Calculated properties

trigonal MgCdZn2O4 (space group #156), under biaxial strain of +2.25% in the (0001) plane, other dimensions fixed | PBE0@PBE | calculated lowest direct band-gap energy E_dir: 2.191 eV
tetragonal BaCaTi2O6 (space group #123), -1% uniaxial deformation along [110] | B3LYP | calculated lowest direct band-gap energy E_dir: 3.818 eV
cubic silver metavanadate (space group #227) | HSE06 | calculated lowest direct band-gap energy E_dir: 2.269 eV
trigonal In4GaAl3N8 (space group #156) | HSE06@PBE | calculated lowest direct band-gap energy E_dir: 1.561 eV
trigonal MgCdSeTe (space group #156) | PBEsol | calculated lowest direct band-gap energy E_dir: 0.774 eV
rock-salt cesium fluoride (space group #225) | HSE06@PBE | calculated lowest direct band-gap energy E_dir: 7.698 eV
elpasolite Cs2NaInF6 | PBE0 | calculated lowest direct band-gap energy E_dir: 8.650 eV
B2 cesium auride | PBE | calculated lowest direct band-gap energy E_dir: 1.635 eV
orthorhombic Na2LiAg2F5 (space group #44), pressurized to 3 GPa | HSE06@PBE | calculated lowest direct band-gap energy E_dir: 3.289 eV
rhombohedral Al5NAs4 (space group #160) | HSE06 | calculated lowest direct band-gap energy E_dir: 0.501 eV
trigonal Rb4GaVF12 (space group #164), -3% uniaxial deformation along [0001] | r2SCAN+D3(BJ) | calculated lowest direct band-gap energy E_dir: 1.165 eV
orthorhombic AlB3N3P (space group #44), pressurized to 3 GPa | GFN1-xTB (tight binding) | calculated lowest direct band-gap energy E_dir: 1.869 eV
zinc(II) selenide, lattice fixed to that of ZnS | GW (G0W0 from PBE) | calculated lowest direct band-gap energy E_dir: 2.848 eV; vs expt.: unstrained ZnSe (wurtzite, P63mc): band gap = 2.8 eV (0 K, direct)
CrVO4-type PVO4 (space group Cmcm), spins alternating (001) planes | HSE06 | calculated lowest direct band-gap energy E_dir: 3.443 eV | maximum local spin moment: 1.869 μB; vs expt.: PVO4 (Cmcm): ordered moment = 0.8 μB (for V, at 2 K, by neutron diffraction, on a powder)
tetragonal TeSe2 (space group #96), under biaxial strain of +2% in the (110) plane, other dimensions fixed | HSE03 (remark: doubtful: the step to a band edge, which was taken from another method's bands, may not hold here) | calculated lowest direct band-gap energy E_dir: 1.425 eV
zinc(II) oxide, pressurized to 8 GPa | revPBE | calculated lowest direct band-gap energy E_dir: 0.959 eV; vs expt.: ZnO (P63mc) at ambient pressure: band gap = 3.4 eV (0 K)
orthorhombic yttrium niobate (space group #65), pressurized to 4.5 GPa | PBEsol | calculated lowest direct band-gap energy E_dir: 2.522 eV; vs expt.: YNbO4 (C2/c) at ambient pressure: band gap = 4.1 eV
MgPbO2 (space group P4mm), at 3 GPa | HSE06@PBE | calculated lowest direct band-gap energy E_dir: 3.118 eV
tetragonal KPb2Br5 (space group #140) | HSE06@PBE | calculated lowest direct band-gap energy E_dir: 3.940 eV; vs expt.: KPb2Br5 (monoclinic, P21/c): band gap = 4.12 eV
monoclinic SnZnO2 (space group #6) | HSE06@PBE | calculated lowest direct band-gap energy E_dir: 2.065 eV
zinc-blende cadmium sulphide (space group #216), (111) in-plane biaxial strain of +1.5% | GW (G0W0 from PBE) | calculated lowest direct band-gap energy E_dir: 1.661 eV; vs expt.: unstrained CdS (cubic, F-43m): band gap = 2.5 eV (direct)
CuPt-ordered Ga2PAs (space group #160), lattice fixed to that of Al2PAs | rSCAN | calculated lowest direct band-gap energy E_dir: 1.394 eV; vs expt.: GaP0.5As0.5 (alloy, F-43m): smallest direct gap = 2.04 eV (polycrystal, 1e+17 carriers per cm³, 300 K, electroreflectance)
Al2SeS, nanosheet, lattice fixed to that of Ga2SeS | PBEsol | calculated lowest direct band-gap energy E_dir: 2.052 eV
trigonal CdZnSSe (space group #156) | PBEsol | calculated lowest direct band-gap energy E_dir: 0.716 eV; vs expt.: Cd0.5Zn0.5S0.5Se0.5 (wurtzite, P63mc): band gap = 2.43 eV (film, 300 K, optical transmission)
3C-aluminum nitride, (001) in-plane biaxial strain of +1.6% | PBEsol | calculated lowest direct band-gap energy E_dir: 3.865 eV; vs expt.: AlN (F-43m): smallest direct gap = 5.93 eV (film, spectroscopic ellipsometry)
trigonal CdHgZn2S4 (space group #156) | GW (G0W0 from PBE) | calculated lowest direct band-gap energy E_dir: 1.430 eV
tetragonal GaAlN2 (space group #123) | LDA (VWN) | calculated lowest direct band-gap energy E_dir: 2.111 eV
Pb2SeTe (space group R-3m) | SCAN | calculated lowest direct band-gap energy E_dir: 0.814 eV; vs expt.: PbSe0.5Te0.5 (alloy, Fm-3m): band gap = 0.3 eV (300 K, optical gap)
tetragonal yttrium tantalate (space group #115) | GW (G0W0 from PBE) | calculated lowest direct band-gap energy E_dir: 4.005 eV; vs expt.: YTaO4 (C2/c): band gap = 5.0 eV (transmittance)
monoclinic ZrNbNO3 (space group #4) | GW (G0W0 from PBEsol) | calculated lowest direct band-gap energy E_dir: 3.765 eV
ferroelectric sodium nitrite, +0.8% uniaxial deformation along [010] | GW (G0W0 from PBE) | calculated lowest direct band-gap energy E_dir: 6.793 eV; vs expt.: unstrained NaNO2 (Imm2): optical gap = 3.22 eV (77 K, optical absorption onset)
beta-silicon nitride, (0001) in-plane biaxial strain of -1.5% | PBEsol | calculated lowest direct band-gap energy E_dir: 4.170 eV; vs expt.: unstrained Si3N4 (cubic spinel, Fd-3m): band gap = 4.8 eV (powder, soft X-ray absorption and emission spectroscopy)